Simulation summary

formula & symmetry & case & theory & remark & result & experiment \\
\hline
Hf2S & P63/mmc & +2.4% uniaxial strain along [11-20] & PBEsol & - & density of states N(E) averaged over approximately E$_F$ ± 0.2 eV 0.422 states/eV per atom; elastic strain energy 4.808 meV/atom; uniaxial stress (+ tensile, − compressive) 3.490 GPa & - \\
MgCd$_3$S$_2$Se$_2$ & Pm, No. 6 & - & SevenNet-0+D3(BJ) (machine-learned potential) & - & atomic volume 26 Å3/atom & - \\
GaAl$_2$BAs$_4$ & Amm2, No. 38 & - & B1WC & - & computed lowest direct band-gap energy E$_{dir}$ 1.212 eV & - \\
ordered CdSe$_{0.5}$Te$_{0.5}$ & P3m1, No. 156 & - & PET-MAD-S 1.6 (machine-learned potential) & - & formation enthalpy -0.7 eV atom⁻¹ & - \\
gamma-silicon nitride & - & ε_[001] = +2.4%, uniaxial & HSE06 & - & computed bandgap energy 4.5 eV & unstrained Si3N4 (Fd-3m): band gap 4.85 eV (powder, soft X-ray emission and absorption) \\
NbRuNiAl & F$\bar{4}$3m, No. 216 & - & PET-OMat-S (machine-learned potential) & - & lowest zone-centre optic mode frequency (negative when imaginary) 133.8 cm-1 & - \\
delta1-molybdenum mononitride & - & +2.25% [1$\bar{1}$00]/[11$\bar{2}$0] shear strain & PBEsol & - & density of states N(E) averaged over approximately E$_F$ ± 0.2 eV 0.533 states/eV per atom; ⟨v$_F$⟩ 6.397 10⁵ m/s; elastic strain energy 3.640 meV/atom; shear stress 5.253 GPa & - \\
AgLiCu$_2$Br$_4$ & I222, No. 23 & same cell size and shape as KLiCu$_2$Br$_4$ & HSE06 & without LO-TO splitting & highest optical phonon frequency at Γ 262 cm-1 & - \\
Hf3VC2Si2 & P3m1 & - & PBEsol & - & lowest zone-centre optic mode frequency (negative when imaginary) 74.36 cm-1 & - \\
HgAlGaSe$_2$ & C2/m, No. 12 & - & LDA & doubtful: it includes the strain energy of another functional's geometry & mixing enthalpy with respect to C2/m HgGa$_2$Se$_2$ and C2/m HgAl$_2$Se$_2$ -12.26 meV/atom & - \\
Ca$_2$Ag & I4/mmm, No. 139 & - & PET-OMAD-S (machine-learned potential) & - & second-order elastic constant C$_{44}$ 15.74 GPa; Voigt-Reuss-Hill Poisson ratio ν$_{VRH}$ 0.288; polycrystalline longitudinal sound velocity 3.634 km/s; polycrystalline shear wave velocity 1.983 km/s; Debye temperature from elastic wave velocities 212.6 K & - \\
Sc6Pt4AlGa & C2/m & - & PBEsol & - & formation enthalpy -1.0 eV atom⁻¹ & - \\
Rh$_2$Ni$_3$ & I4/mmm, No. 139 & - & PBEsol & - & compression modulus 239 GPa & - \\
ordered Ge$_{0.5}$Sn$_{2.5}$C & Pmm2, No. 25 & - & r²SCAN & - & lowest zone-centre optic mode frequency (negative when imaginary) 21.01 cm-1 & - \\
Pd$_2$Cl$_5$F$_3$ & Cm, No. 8 & - & PET-MAD-S 1.6 (machine-learned potential) & - & formation enthalpy -0.8 eV atom⁻¹ & - \\
Ag$_3$IrAu$_2$ & P4/mmm, No. 123 & - & PET-OMAD-S (machine-learned potential) & without LO-TO splitting & highest optical phonon frequency at Γ 177 cm-1 & - \\
Ag3TaS3Te & R3m & - & r²SCAN & - & lowest zone-centre optic mode frequency (negative when imaginary) 38.49 cm-1; average lattice thermal conductivity at 300 K 1.804 W m⁻¹ K⁻¹; κ$_L$ (⊥ c, 300 K) 1.875 W m⁻¹ K⁻¹; lattice thermal conductivity parallel to c (300 K) 1.663 W m⁻¹ K⁻¹; directionally averaged lattice thermal conductivity at 300 K without isotope scattering 1.810 W m⁻¹ K⁻¹ & - \\
MgCu$_2$SnTe$_3$Se & Cm, No. 8 & - & vdW-DF3-opt1 & - & atomic volume 28 Å3/atom & - \\
Co$_2$FeSi & Fm$\bar{3}$m, No. 225 & ε_[001] = -1.2%, uniaxial & HSE06 & - & atomic volume 11 Å3/atom & - \\
Mg2La2CuAgP4 & Cm & - & PET-OMAD-S (machine-learned potential) & - & atomic volume 21 Å3/atom & - \\
ordered InP$_{0.4}$As$_{0.6}$ & I$\bar{4}$m2, No. 119 & - & GFN1-xTB (tight binding) & - & second-order elastic constant C$_{44}$ 22.12 GPa; Voigt-Reuss-Hill Poisson ratio ν$_{VRH}$ 0.364; empirically estimated Vickers hardness 2.643 GPa; polycrystalline longitudinal sound velocity 3.965 km/s; polycrystalline shear wave velocity 1.833 km/s; Debye temperature from elastic wave velocities 203.8 K & - \\
TaRu$_3$Ge$_2$ & P4/mmm, No. 123 & - & r²SCAN & without LO-TO splitting & highest optical phonon frequency at Γ 255 cm-1 & - \\
Cd$_3$Sn$_2$Te$_5$ & C2/m, No. 12 & - & HSE06 & - & computed bandgap energy 0.0 eV & - \\
BaPt$_3$Ag$_2$ & P6/mmm, No. 191 & - & HSEsol & - & atomic volume 20 Å3/atom & - \\